First-principles data

According to hybrid DFT (HSE06), AgCuIn2Bi2 (F222) has a N(E) within ~0.4 eV of E_F of 0.332 states/eV per atom.
According to DFT (r2SCAN), MnPt4Zn3 (No. 47) has a magnetic moment per atom of 0.6 μB per atom.
According to DFT (r2SCAN), a (1 1 0) slab of orthorhombic PdGe (thickness t = 9.1 Å) has a N(E) within ~0.2 eV of E_F of 0.328 states/eV per atom.
At the DFT (LDA) level, a (0 1 0) slab of Ag2CrGaF8 (No. 65) (thickness t = 7.6 Å) shows an electron affinity of 5.5 eV.
At the r²SCAN+D4+SOC level, CsLiCu2Br4 (No. 23) shows a m_e* of 0.53 m_e.
At the hybrid DFT (HSE06) level, Pb2HgSnTe2Se2 (No. 10) (remark: doubtful: it includes the strain energy of another functional's geometry) shows a formation energy referenced to the P2/m phases of Pb2HgSnTe4 and Pb2HgSnSe4 of 3.281 meV atom⁻¹.
According to HSE03, a (1 1 0) slab of Zr4FeCu3 (No. 123) (thickness t = 11.3 Å) (remark: doubtful) has a work function Φ of 3.7 eV.
According to DFT-PBEsol, a (010) surface slab of RbCo3O6 (film thickness ~13 Å, plane indexed on the ordered lattice, Ir replacing the outermost Co atoms) has a largest atomic spin magnetic moment of 0.544 μB.
According to DFT (r2SCAN), a (1 0 1) slab of Mg2Au3Bi (No. 123) (thickness t = 9.5 Å) has a γ_surf of 0.9 J/m².
At the hybrid DFT (HSE06) level, NiAu2Sb6 (No. 162) shows a N(E) within ~0.2 eV of E_F of 0.316 states/eV per atom.
At the DFT (r2SCAN) level, neutral antisite Mo on the Nb sublattice (Mo_Nb) in Nb2Mo3Si10 (No. 69) (45 atoms per supercell) shows an average outward relaxation of the first-neighbor shell around the defect of -0.024 Å and a maximum change in position of a host atom of 0.034 Å.
According to r²SCAN+D3(BJ), a neutral Se monovacancy (V_Se) (next to 2 Cu and 2 Rh) in Cu2RhSe4 (No. 10) (28 atoms per supercell) has a N(E) within ~0.4 eV of E_F of 0.411 states/eV per atom.
At the DFT (r2SCAN) level, the (110) surface of Ru4FeAl5 (P4/mmm) (4.2 Å film) (remark: doubtful) shows a work function Φ of 4.8 eV.
According to hybrid DFT (HSE06), a (1 1 0) slab of BiNbO4 (No. 36) (thickness t = 11.3 Å) has a computed lowest direct bandgap of 3.960 eV. Measurements on bulk BiNbO4 (P-1) find a band gap of 3.36 eV (powder, diffuse reflectance).
According to DFT (r2SCAN), TiAg3Zn12 (P4/mmm) has a N(E) within ~0.4 eV of E_F of 0.314 states/eV per atom.
According to SevenNet-0 (machine-learned potential), a (0 0 1) slab of Y2OS2 (No. 14) (thickness t = 13.4 Å) has a γ_surf of 0.8 J/m².
According to DFT-PBEsol, the neutral F interstitial (F_i) in BaCuAs (No. 194) (24 atoms per supercell) has a N(E) within ~0.4 eV of E_F of 0.214 states/eV per atom.
At the DFT-PBEsol level, Li replacing Co (Li_Co) in TiCoSi (No. 189) (on 1 of 9 sublattice sites) shows a N(E) within ~0.4 eV of E_F of 0.702 states/eV per atom.
According to DFT (r2SCAN), a neutral Cu monovacancy (V_Cu) (site 3 of 3) in Mg2Cu5Ga4 (No. 69) (33 atoms per supercell) has a N(E) within ~0.4 eV of E_F of 0.267 states/eV per atom.
According to DFT (r2SCAN), a (0001) slab of hexagonal LaH3O3 (thickness t = 7.6 Å) has a computed lowest direct bandgap of 4.878 eV.
At the DFT (r2SCAN) level, a substitutional Pt atom (Pt_Ir) in Ir (on 1 of 27 sublattice sites) (remark: doubtful: it includes the strain energy of another functional's geometry) shows an energy of substitution of 0.3 eV.
At the hybrid DFT (HSE06) level, the (10-10) surface of KPbBi (P63mc) (4.0 Å film) shows a computed lowest direct bandgap of 0.637 eV.
According to DFT (r2SCAN), B replacing N (B_N) (site 2 of 4) in ordered Ta0.25Nb1.75N (No. 156) (on 1 of 16 sublattice sites) (remark: doubtful) has an energy of substitution of 0.9 eV.
According to DFT-PBEsol, Sb substituting for Co in Co2B (I4/mcm) (1 in 16) has an energy of substitution of 2.4 eV.
According to DFT (r2SCAN), a (1 1 0) slab of Ca2AuBi (No. 225) (thickness t = 10.6 Å) has a γ_surf of 0.6 J/m².
According to DFT (r2SCAN), Al2PAs (R3m) has a lattice parameter a of 3.940 Å and a c of 77.24 Å.
At the PET-OMat-S (machine-learned potential) level, a (1 0 1) slab of V4WRu (No. 123) (thickness t = 11.3 Å) shows a γ_surf of 2.9 J/m².
At the SevenNet-0 (machine-learned potential) level, a neutral La monovacancy (V_La) (next to 9 Te) in La4SbTe7 (No. 115) (24 atoms per supercell, pure elements as reference) shows a ΔE_f of 4.8 eV.
At the DFT (r2SCAN) level, a neutral Ti-on-Al antisite (site 2 of 2) in Al4TiGeO10 (Amm2) (48-atom cell) shows a net magnetic moment of the simulation cell (spin only) of 1 μB and a largest atomic spin magnetic moment of 0.460 μB.
At the DFT (LDA) level, Pt replacing Nb (Pt_Nb) in 2H-NbSe2 (on 1 of 8 sublattice sites) (remark: doubtful: it includes the strain energy of another functional's geometry) shows an energy of substitution of 2.0 eV.
At the DFT (r2SCAN) level, Mg substituting for Ti in ZrTiFe2 (P4/mmm) (1 in 8) shows a lattice parameter a of 3.057 Å, a c of 6.100 Å, a mean dopant–neighbour distance over the 8 closest atoms of 2.661 Å and a volumetric strain based on volume per atom of 0.305 %.
At the DFT (r2SCAN) level, a (11-20) slab of BaPtZn (No. 194) (thickness t = 8.8 Å) shows a N(E) within ~0.2 eV of E_F of 0.394 states/eV per atom.